DFT results

Within DFT (PBE), In₂GaAs₃ in #119 is found to have a formation energy from the elements of -0.3 eV/atom. CaPb₃ in #221 was studied in DFT (PBEsol), where its formation energy from the elements equals -0.4 eV/atom. Ta₂VMoC₂ in #156 was studied in r2SCAN meta-GGA, where its formation energy from the elements equals -0.5 eV/atom. Within DFT (PBEsol), ZnOsO₄ in #13 is found to have a formation energy from the elements of -1.1 eV/atom. anatase (TiO₂) was studied in DFT-LDA (remark: doubtful: it includes the strain energy of another functional's geometry), where its formation energy from the elements equals -3.4 eV/atom. In experiments on it, the formation enthalpy is -939.7 kJ/mol (anatase, 298 K). YB₆ in #221 was studied in DFT (PBE), where its formation energy from the elements equals -0.4 eV/atom. KAuTe in #194 was studied in DFT-LDA, where its formation energy from the elements equals -0.7 eV/atom. Within SevenNet-l3i5+D3(BJ) (machine-learned potential), RbN₃ in #166 is found to have a formation energy from the elements of -0.3 eV/atom. In the lab, RbN3 (I4/mcm) shows a formation enthalpy of -0.29 kJ/mol, or -0.000751 eV/atom. B2 IrAl in #221 was studied in RPBE, where its formation energy from the elements equals -0.9 eV/atom. In the lab, it shows a formation enthalpy of -185.5 kJ/mol (powder, direct synthesis calorimetry). HgZn2S3 in P3m1 was studied in AM05, where its formation energy from the elements equals -0.5 eV/atom. Within MACE-MPA-0 (machine-learned potential), CuGaSe₂ in #166 is found to have a formation energy from the elements of -0.2 eV/atom. Experimentally, CuGaSe2 (I-42d) has a formation enthalpy of -316.6 kJ/mol. Within r2SCAN+rVV10, rock-salt YSe in #225 is found to have a formation energy from the elements of -2.0 eV/atom. Within PET-OMat-S (machine-learned potential), AgCuGa in #156 is found to have a formation energy from the elements of 0.0 eV/atom. PbTa₂O₆ in #162 was studied in DFT-LDA, where its formation energy from the elements equals -2.9 eV/atom. Within DFT (PBEsol), LiBeAs in #129 is found to have a formation energy from the elements of -0.5 eV/atom. ordered Zr₀.₂₅Hf₀.₇₅C in #47 was studied in MS2 (remark: doubtful: it includes the strain energy of another functional's geometry), where its formation energy from the elements equals -1.0 eV/atom. Within PET-OMAD-S (machine-learned potential), TaHfC₂ in #166 is found to have a formation energy from the elements of -0.9 eV/atom. WSiC₂ in #156 was studied in DFT-LDA, where its formation energy from the elements equals 0.3 eV/atom. LuAsO4 in I41/amd was studied in DFT-LDA, where its formation energy from the elements equals -2.6 eV/atom. Within PET-OMAD-S (machine-learned potential), LuIn₃ in #221 is found to have a formation energy from the elements of -0.4 eV/atom. Within MACE-MPA-0 (machine-learned potential), HfZrCN in #156 is found to have a formation energy from the elements of -1.3 eV/atom. ScPb₃S₄ in #221 was studied in DFT-LDA, where its formation energy from the elements equals -0.8 eV/atom. KO₃Cl phase II in #160 was studied in PBE+D3, where its formation energy from the elements equals -0.9 eV/atom. When KO3Cl (monoclinic, P21/m) is measured, the formation enthalpy is -93.5 kcal/mol, or -0.8109 eV/atom (298 K). TaW₂MoC₄ in #25 was studied in r2SCAN meta-GGA, where its formation energy from the elements equals -0.2 eV/atom.